crystal & space group & method & calculated band gap [eV] & expt. \\
\hline
lithium metagermanate (Li$_{2}$GeO$_{3}$) & Cmc2$_{1}$, No. 36 & HSE06+D3 & 5.84 & optical gap 6.0 eV \\
K2Ni(NO3)4 & Cc & HSE06 & 4.90 & - \\
Ca3SnN & Pm-3m & HSE06 & 0.00 & - \\
rubidium bisulfide (RbSH) & P2$_{1}$/m, No. 11 & HSE06 & 4.32 & - \\